Calculations on CoCu4Sn [F-43m, No. 216] with PBEsol (remark: not the ground state; doubtful) yield a net magnetic moment μ of 0.25 μB/atom.
With PBEsol+SOC, we obtain for Rh5Co [P4/mmm, No. 123] a net magnetic moment μ of 0.00 μB/atom.
Calculations on cubic perovskite strontium ferrate(IV) [Pm-3m, No. 221] (ε_[001] = +1.5%, uniaxial) with WC yield a net magnetic moment μ of 0.69 μB/atom. Measurements on unstrained SrFeO3 (Pm-3m) find a saturation moment per atom of 0.7 μB (in a saturating field, 4 K, pulsed-field magnetization along [111]).
Calculations on PbRuTeO6 [P312, No. 149] (biaxially strained by -2% in the (0001) plane) with LDA yield a net magnetic moment μ of 0.22 μB/atom.
With mTASK, we obtain for CsCl-type iron monoaluminide a net magnetic moment μ of 1.10 μB/atom.
Calculations on CaZrCo2 [P4/mmm] (on the lattice of CaZrIr2) with HLE17 yield a net magnetic moment μ of 0.24 μB/atom.
With PBEsol, we obtain for MnNi2CuN [P4/mmm] (remark: not the ground state) a net magnetic moment μ of 0.66 μB/atom.
With AM05, we obtain for Ba3CaFeRuO9 [P3m1] a net magnetic moment μ of 0.35 μB/atom.
With rVV10, we obtain for VS2 [R-3m] (+0.8% biaxial strain in the (0001) plane) a net magnetic moment μ of 0.19 μB/atom.
Calculations on Li2ReBr6 [R-3, No. 148] with DD-r²SCANH (remark: not the ground state) yield a net magnetic moment μ of 0.33 μB/atom.
Calculations on Fr2CuCl5 [P4/mmm, No. 123] with r2SCAN yield a net magnetic moment μ of 0.14 μB/atom.
With PBEsol, we obtain for Ta2CrMn2Fe [C2/m, No. 12] a net magnetic moment μ of 0.38 μB/atom.
Calculations on BaAg2VS4 [I222, No. 23] with WC yield a net magnetic moment μ of 0.13 μB/atom.
With r2SCAN, we obtain for KBaRu2O6 [Pmmm, No. 47] (same cell size and shape as KBaTi2O6) a net magnetic moment μ of 0.50 μB/atom.
Calculations on Zn2VO4 [C2/m] with HSE06 yield a net magnetic moment μ of 0.14 μB/atom.
With SCAN, we obtain for Ba2TiMnSe6 [P-3m1, No. 164] (remark: not the ground state) a net magnetic moment μ of 0.30 μB/atom.